Simulation summary

YInAl2N4 [I-4] (+4.5% biaxial strain in the (001) plane) was studied in PBEsol (remark: without LO-TO splitting), where its top optical phonon equals 665 cm-1.
Within BLYP, MnSnF6 [R-3] (remark: not the ground state; doubtful: it includes the strain energy of another functional's geometry) is found to have an energy of formation of -2.5 eV/atom.
Within PBEsol, KGaSiS4 [I-4] is found to have a lowest optical phonon at the zone centre (negative if imaginary) of 73.81 cm⁻¹, a mean electronic relative permittivity of 4.784, a long-wavelength refractive index (mean over directions) of 2.187 and a birefringence (extraordinary less ordinary index) of -0.058.
tetragonal Ti3Au2Ga [P4/mmm, #123] was studied in HSE06, where its density of states within about 0.2 eV of the Fermi level equals 0.812 states/eV per atom.
orthorhombic TiAgB [Cmcm, #63] was studied in PET-OMAD-S (machine-learned potential), where its bulk modulus equals 158 GPa.
orthorhombic Mo4C3 [Cmmm, #65] was studied in vdW-DF2 (remark: doubtful: it includes the strain energy of another functional's geometry), where its energy of formation equals 0.0 eV/atom.
Within optB88-vdW, Pb4SSe2Te [P2/m] (remark: doubtful) is found to have a hole mass (harmonic mean over directions) of 0.134 m_e.
Within PBEsol, Na2LiInBr2Cl4 [P1] (+1.6% uniaxial strain along [100]) is found to have a volume of 27 Å³/atom.
cubic Ra2ZrSnO6 [Fm-3m, #225] (+1% biaxial strain in the (001) plane) was studied in PET-MAD-S 1.6 (machine-learned potential), where its energy relative to the unstrained cell equals 2.647 meV/atom and its mean in-plane stress, positive in tension equals 2.817 GPa.
chalcopyrite copper indium telluride was studied in WC, where its volume equals 30 Å³/atom. Experimentally, CuInTe2 (I-42d) has a volume of 29.33 Å³/atom (diffraction).
Within G0W0+BSE, rhombohedral Ca2Y4SO7 [R3m, #160] is found to have a binding energy of the lowest direct exciton of 0.652 eV and a refractive index at 589 nm with excitons of 1.968.
Within HSE06, rhombohedral tetraindium tritelluride [R-3m, #166] (on the lattice of Bi4Te3) is found to have a calculated band gap of 0.0 eV. Experimentally, unstrained In4Te3 (Pnnm) has a band gap of 0.48 eV.
Within HSE06, rhombohedral Pb7Si [R3m, #160] is found to have a calculated band gap of 0.0 eV.
tetragonal SrAgZnSi2 [I-4m2, #119] was studied in OFR2, where its density of states within about 0.2 eV of the Fermi level equals 0.230 states/eV per atom.
triclinic LaLu3S4TeSe [P1, #1] was studied in PBEsol, where its mean electron mass equals 0.41 m_e.
orthorhombic Pd3Cu2Ge [Cmmm, #65] was studied in PBEsol, where its volume equals 13 Å³/atom.